Calculated properties

According to r²SCAN+rVV10, ordered Sn0.5Ge0.5F2 (space group Cmce) has a V/N of 16.2 Å^3/atom.

At the r²SCAN+rVV10 level, CsTe2Zr3 (space group P4/nmm) shows a V/N of 38.5 Å^3/atom.

Measurements on NaNO3 (R-3c) find a volume of 12.48 Å³/atom (293 K, diffraction). According to r²SCAN+rVV10, nitratine (sodium nitrate) has a V/N of 11.8 Å^3/atom.

According to r²SCAN+rVV10, Hg8Pd20Ta11 (space group Immm) has a V/N of 17.1 Å^3/atom.